First-principles data

formula  symmetry  system  observed  functional  remark  result
SnP2S6  R3  -  band gap = 2.3 eV (layered rhombohedral R3, single crystal, UV-Vis-NIR transmission)  DD-r²SCANH with spin-orbit coupling  -  theoretical band gap 2.51 eV
TiTe3 (titanium tritelluride)  P21/m  (001) facet  -  r²SCAN+rVV10  -  surface energy 0.21 J/m2
Ga2BeGeN4  I-42m  -  -  r²SCAN+rVV10  -  shear modulus 129 GPa; Young's modulus 319 GPa
LiFe2F6  P42nm  temperature: 300, grain: 50  -  r²SCAN+U  without scattering by spins  lattice thermal conductivity in its best direction at 300 K by the Boltzmann equation in r2SCAN+U 3.51 W/(m K); mean lattice thermal conductivity with one isotope of each element at 300 K by the Boltzmann equation in r2SCAN+U 3.27 W/(m K); lattice thermal conductivity along a at 300 K by the Boltzmann equation in r2SCAN+U 3.51 W/(m K); lattice thermal conductivity along b at 300 K by the Boltzmann equation in r2SCAN+U 3.51 W/(m K); lattice thermal conductivity along c at 300 K by the Boltzmann equation in r2SCAN+U 2.75 W/(m K)
TiSeS  F-43m  -  -  r²SCAN+rVV10  -  bulk modulus 53 GPa
SbTe2  C2/m  temperature: 900, bands: hse06, carriers: electrons, doping: 19  -  AMSET without the carriers' screening of phonons (r²SCAN's bands fitted to HSE06's, with spin-orbit coupling)  -  share of polar phonons in the pure crystal's scattering of electrons at 900 K 89 %; rate at which polar phonons scatter electrons in the pure crystal at 900 K 119.3 per ps; Seebeck coefficient with 10¹⁹ electrons per cm³ at 900 K by AMSET -313 μV/K
LaTl2Br5(110) surface  Pnma  -  -  r²SCAN+rVV10  -  surface energy 0.31 J/m2
VTiZnLiN4(10-1) surface  Pc  -  -  DFT-r2SCAN  -  surface energy 1.37 J/m2
Be2Ac2O5  C2/c  -  -  DFT-r2SCAN  -  electronic permittivity 4.02; lowest optical vibration at Γ 61 cm⁻¹; highest vibration at Γ, with the longitudinal shift 893 cm⁻¹; mean frequency of the polar vibrations 82 cm⁻¹
ordered In0.5Al0.5P  I-42d  -  -  DFT-r2SCAN  -  electronic permittivity by r2SCAN 8.33
2H-CuAlO2  P63/mmc  -  CuAlO2 (delafossite, R-3m): linear thermal expansion coefficient = 11 10⁻⁶/K (along a)  DFT-r2SCAN  -  mean linear thermal expansion at 300 K in the full quasi-harmonic approximation by r2SCAN 6.6 10⁻⁶/K; share of the positive part of the expansion at 300 K that modes with a negative Grüneisen parameter cancel, by r2SCAN 0.00 %; ratio of the lattice thermal conductivity to the linear expansion at 300 K in r2SCAN 9.84 MW/m
SnIn2ZnP4  I-42m  -  -  DFT-HSE06  -  theoretical least direct gap 1.46 eV; theoretical band gap with spin-orbit coupling 1.43 eV
Al2NbTaHf4  Amm2  -  -  DFT-r2SCAN  -  shear modulus 52 GPa; Young's modulus 138 GPa
Ag2Ti2VO10P  Pna21  -  -  r²SCAN+rVV10  -  lattice thermal conductivity in its best direction at 300 K by the Boltzmann equation in r2SCAN 0.97 W/(m K)
Sr2Sb2O5  P21/m  temperature: 300  -  DFT-HSE06  -  lattice thermal conductivity in HSE06 at 300 K in the best direction 3.55 W/(m K); mean lattice thermal conductivity with one isotope of each element at 300 K by the Boltzmann equation in HSE06 2.58 W/(m K); share of the heat-carrying phonons' scattering that is by four-phonon collisions at 300 K by the Boltzmann equation in HSE06 8.9 %; free path beyond which half of the heat is carried at 300 K by the Boltzmann equation in HSE06 29.4 nm; lattice thermal conductivity along a at 300 K by the Boltzmann equation in HSE06 3.02 W/(m K); lattice thermal conductivity along b at 300 K by the Boltzmann equation in HSE06 3.55 W/(m K)
MgHgCd  I4mm  -  -  r²SCAN+rVV10  -  volume 20.9 Å³/atom
LuErH2O2(100) surface  P-4m2  -  -  DFT-r2SCAN  4f levels left out  ionization energy 5.17 eV
Cu3YS3  R-3  -  -  DFT-r2SCAN  -  net magnetic moment 0.00 μB/atom
FrH (francium hydride)  Fm-3m  -  -  DFT-r2SCAN  -  shear modulus 7 GPa; Young's modulus 16 GPa
WAl6O12  R-3  -  -  DFT-HSE06  -  theoretical least direct gap 4.46 eV; theoretical band gap with spin-orbit coupling 4.13 eV
GaY2SbO7  Imma  -  -  DFT-r2SCAN  -  volume 12.0 Å³/atom
Nd3SrTe4  Pm-3m  -  -  DFT-r2SCAN  -  density 6.46 g/cm³; energy above competing phases 31 meV/atom; states at Fermi level 0.50 per eV per atom
Be3CoV3B2  P-62m  -  -  anisotropic Eliashberg theory in PBEsol  -  superconducting temperature by anisotropic Eliashberg theory 4.7 K
ZnSb2  P41212  -  -  DFT-r2SCAN  -  net magnetic moment 0.00 μB/atom
Mn3InO6  Ia-3  -  -  DFT-r2SCAN  -  largest atomic moment 3.26 μB; magnetisation 0.00 T; lead of parallel spins over the best other order -27 meV per magnetic atom
CdCs2GeSe4  C2/c  -  -  DFT-HSE06  -  theoretical band gap 2.05 eV
Hf7Be2O16  Fm-3m  -  -  DFT-r2SCAN  -  density 8.92 g/cm³; energy above competing phases 491 meV/atom; cohesive energy 7.08 eV/atom
MoTiMgO6  R3  -  -  r²SCANh  -  volume 11.4 Å³/atom
Rb5AlO4  Pnma  temperature: 300  -  DFT-r2SCAN  -  lattice thermal conductivity in its best direction at 300 K by the Boltzmann equation in r2SCAN 0.82 W/(m K); mean lattice thermal conductivity with one isotope of each element at 300 K by the Boltzmann equation in r2SCAN 0.77 W/(m K); share of the heat-carrying phonons' scattering that is by four-phonon collisions at 300 K by the Boltzmann equation in r2SCAN 12.1 %; free path beyond which half of the heat is carried at 300 K by the Boltzmann equation in r2SCAN 11.7 nm; lattice thermal conductivity along a at 300 K by the Boltzmann equation in r2SCAN 0.82 W/(m K); lattice thermal conductivity along b at 300 K by the Boltzmann equation in r2SCAN 0.82 W/(m K)
SnGa3LiP4  P63mc  -  -  r²SCAN+rVV10  -  shear modulus 33 GPa; Young's modulus 83 GPa
CaC6  P6/mmm  -  -  DFT-r2SCAN  -  volume 10.4 Å³/atom
Ba6Bi7O21  R-3  -  -  DFT-r2SCAN  -  formation energy -1.86 eV/atom